First-principles data

| Compound | Space group | System | Theory | Volume [Å³ per atom] | experiment |
|---|---|---|---|---|---|
| TiCo6Ge3Si3 | P6mm, hexagonal | - | PET-OMat-S (machine-learned potential) | 12.4 | - |
| 21R-silicon carbide | R3m, rhombohedral | +1.5% (11-20) biaxial strain | GFN1-xTB (tight binding) | 11.5 | unstrained SiC (P3m1): volume = 10.34 Å³/atom (diffraction) |
| ordered ZnS0.875Se0.125 | P3m1, trigonal | - | Stillinger-Weber (force field) | 20.2 | - |
| silicon dioxide | Cmcm, orthorhombic | +0.5% (100) biaxial strain | PET-OMAD-S (machine-learned potential) | 18.7 | unstrained SiO2 (P3221): volume = 12.56 Å³/atom (298 K, diffraction) |
| orthorhombic dicobalt phosphide | - | - | PET-OMat-S (machine-learned potential) | 10.7 | volume = 10.92 Å³/atom (diffraction) |
| In3BP4 | P-43m, cubic | - | PBE+D3 | 21.9 | - |
| Pt3Fe | C2/m, monoclinic | - | DFT (PBE) | 14.9 | Pt3Fe (Pm-3m): volume = 14.42 Å³/atom (diffraction) |
| TiMo2Ni9 | R3m | -0.5% uniaxial strain along [0001] | DFT (PBEsol) | 11.4 | - |